DFT (r2SCAN) gives CoCu₁₁ (C2/m, #12) a volume of 11.5 Å³/atom. DFT (PBEsol) predicts that Rh₂PbAs (Pmc2₁, #26) has a volume of 17.8 Å³/atom. DFT (LDA) predicts that Sn₂Te₃ (R3̄m, #166) has a volume of 30.5 Å³/atom. DFT (PBEsol) predicts that Cu₂SiSeS₂ (Cc, #9) has a volume of 18.0 Å³/atom. PET-OMAD-S (machine-learned potential) gives Hf5In3 (Cmmm) a volume of 21.1 Å³/atom. PET-OMat-S (machine-learned potential) predicts that CaAuBi (P4/nmm) has a volume of 28.1 Å³/atom. Experiment gives CaAuBi (F-43m) a volume of 26.80 Å³/atom (diffraction). rev-vdW-DF2 predicts that Al₅B₂N₅P₂ (R3m, #160) has a volume of 10.5 Å³/atom. rigid-ion Morse (force field) gives BaAl₂ZrO₆ (R32, #155) (at 6 gigapascals) a volume of 10.6 Å³/atom. DFT (r2SCAN) gives TiRuSi (P-62m) a volume of 14.2 Å³/atom. When TiRuSi (Ima2) is measured, the volume is 14.16 Å³/atom (diffraction). DFT (r2SCAN) predicts that bixbyite In2O3 (Ia-3) has a volume of 13.2 Å³/atom. In the lab, it shows a volume of 12.94 Å³/atom (diffraction). DFT (LDA) predicts that Sc₂HfIn (P4/mmm, #123) has a volume of 21.2 Å³/atom. DFT (PBEsol) gives UCu₂P₂O₁₀ (C2/m, #12) ((010) biaxial strain, ε = +1%) a volume of 13.2 Å³/atom.